Simulation summary

When PdNi3SiGe3 (Pm) is calculated with MACE-MPA-0 (machine-learned potential), the volume per atom is 13.9 Å³/atom. We ran GGA-PBEsol on BInPSb (P3m1) and found that its volume per atom is 19.9 Å³/atom. When AsIn3P2 (P3m1) is calculated with DFT-LDA, the volume per atom is 25.5 Å³/atom. We ran MACE-MPA-0+D3(BJ) (machine-learned potential) on antiperovskite Ca3SnO (Pm-3m) (+1.5% biaxial strain in the (001) plane) and found that its volume per atom is 22.7 Å³/atom. In experiments on unstrained Ca3SnO (Pm-3m), the volume is 22.59 Å³/atom (diffraction). We ran GGA-PBEsol on ScCd2 (Fd-3m) and found that its volume per atom is 21.2 Å³/atom. When AlInO3 (R3m) is calculated with SevenNet-0+D3(BJ) (machine-learned potential), the volume per atom is 12.3 Å³/atom. We ran PBEsol+D3(BJ) on BrRb (Pm-3m) ((001) in-plane biaxial strain of +1%) and found that its volume per atom is 32.0 Å³/atom. Measurements on unstrained BrRb (Fm-3m) find a volume of 40.65 Å³/atom (diffraction). We ran PBE+D3(BJ) on AsAuBiI (R3m) and found that its volume per atom is 33.5 Å³/atom. We ran GGA-PBE on Al2CoTi (Fm-3m) and found that its volume per atom is 13.9 Å³/atom. We ran PET-MAD-S 1.6 (machine-learned potential) on TiAl (R-3m) and found that its volume per atom is 16.4 Å³/atom. When AlN2Sc (R-3m) is calculated with GGA-PBEsol, the volume per atom is 9.8 Å³/atom. When CoO2Zn (R-3m) is calculated with PET-OMat-S (machine-learned potential), the volume per atom is 10.0 Å³/atom.